YSc2S3 (P-3m1) was studied in PET-OMat-S (machine-learned potential), where its cell volume per atom equals 19 Å³/atom.

zinc-blende CdTe (F-43m) was studied in PBEsol, where its cell volume per atom equals 34 Å³/atom. In the lab, CdTe (F-43m) shows a volume of 34.01 Å³/atom (diffraction).

VTiC (I-42d) was studied in HSE06, where its cell volume per atom equals 12 Å³/atom.

Within AM05, HHgOF (Pnma) is found to have a cell volume per atom of 13 Å³/atom. As measured, HHgOF (P212121) has a volume of 12.59 Å³/atom (diffraction).